At the r2SCAN level, Cu2MnGeS4 (space group Pmn21) shows a largest site-resolved magnetic moment of 4.16 Bohr magnetons and a saturation magnetisation μ_0M_s of 0.00 T. Measurements on it find an ordered moment of 4.3 μB (for Mn, neutron diffraction).
According to PBE, EuZn (space group Pm-3m) has a largest site-resolved magnetic moment of 6.82 Bohr magnetons, a saturation magnetisation μ_0M_s of 0.00 T, an abs(P(E_F)) of 0.0 % and an energy of the lowest non-ferromagnetic order relative to the ferromagnetic state of -37 meV per magnetic atom.